DFT results

trigonal In6Ga2Te3Se5 (#156), neutral vacancy on the In sublattice (site 3 of 6), 48-atom cell, from the pure elements by rVV10 -> formation energy 2.74 eV
rhombohedral BiAlO3, Ag dopant on an Al site, 1 in 8 by r2SCAN -> net spin moment of the cell 2 μB, largest spin moment on one atom 0.794 μB
NaAgBaFeV2O8 (P3m1) by PBEsol (remark: doubtful: the cell and its end members may not have kept one structure) -> energy of mixing from Na2BaFeV2O8 and Ag2BaFeV2O8 in the P-3m1 structure 16.55 meV/atom
tetragonal ZrIn2Ga(100) surface (#139), 6.1 Å film by r2SCAN -> work function 4.24 eV
tetragonal LaRuIrP2(100) surface (#129), 6.3 Å film by r2SCAN -> density of states within about 0.2 eV of the Fermi level 0.730 states/eV per atom
tetragonal La2Pd4Al3Si (#115), In dopant on a Pd site (site 2 of 3), 1 in 16 by MS0 (remark: doubtful: it includes the strain energy of another functional's geometry) -> substitution energy 1.11 eV
tetragonal LaCrCl5F (#107) by optPBE-vdW -> volume 30.6 Å³/atom
chalcopyrite AgAlTe2, Sc dopant on an Ag site, 1 in 10 by r²SCAN+D3(BJ)-ATM -> substitution energy 0.22 eV
hexagonal CaLaPt4In2(11-20) surface (#187), 11.5 Å film by PET-OMAD-S (machine-learned potential) -> surface energy 1.02 J/m2
rhombohedral InSbO3 (#148) by HSE06+D3(BJ) -> calculated band gap 4.20 eV
cubic Ba2MgIrO6 (#225), Li dopant on a Mg site, 1 in 4 by mBEEF (remark: not the ground state; doubtful: the cells may be in different spin or electronic states, so their differences needn't come from the stated change) -> net spin moment of the cell 8.041 μB
tetragonal TaW2Mo3 (#123), neutral vacancy on the W sublattice, 24-atom cell by r2SCAN -> mean outward shift of the defect site's first shell of neighbours -0.019 Å, largest shift of a host atom 0.032 Å
tetragonal Ag7Al(100) surface (#139), 4.0 Å film by LDA (remark: doubtful: it includes the strain energy of another functional's geometry) -> surface energy 1.45 J/m2
tetragonal Co2NiAl3(110) surface (#123), 8.0 Å film by PBEsol -> density of states within about 0.2 eV of the Fermi level 0.643 states/eV per atom
hexagonal Zr6IrSe2 (#189) by PBEsol -> calculated band gap 0.00 eV
3R-GaSe, vanadium dopant on a Ga site (site 2 of 2), 12.5% V by B3LYP -> calculated widest gap near the Fermi level 1.954 eV, calculated gap between filled and empty levels 1.954 eV, net spin moment of the cell 2 μB, largest spin moment on one atom 1.923 μB [lab value: undoped GaSe (R3m): band gap = 2.0 eV]
monoclinic InSbS (#6) by HSE06+D3 -> electron effective mass 0.33 m_e
tetragonal FePtPdCu (#119), Pb dopant on a Pd site, 1 in 8 by r2SCAN (remark: doubtful) -> net spin moment of the cell 31.33 μB
monoclinic LiMgCl2Br(010) surface (#11), 9.4 Å film by PBEsol -> ionization potential 6.94 eV
Chevrel-phase NpMo6Se8 (R-3), Ta substituting for Mo, 1 in 12 by N12 -> density of states within about 0.4 eV of the Fermi level 0.612 states/eV per atom, spin polarisation near the Fermi level 43.90 %, net spin moment of the cell 7.484 μB, largest spin moment on one atom 3.875 μB
orthorhombic Au4Al(010) surface (#65), 19.5 Å film by HSE06 (remark: doubtful: it includes the strain energy of another functional's geometry) -> surface energy 0.96 J/m2
LaVO4 (P21/c), Cd substituting for V, 1 in 4 by r²SCAN+D3(BJ)-ATM -> substitution energy 11.43 eV
monoclinic CaV2O6 (#12), S dopant on an O site (site 1 of 3), 1 in 36 by SOGGA -> substitution energy 2.84 eV
trigonal BaMnP2S8 (#147), As dopant on a P site, 1 in 6 by PBEsol -> net spin moment of the cell 9 μB, largest spin moment on one atom 2.471 μB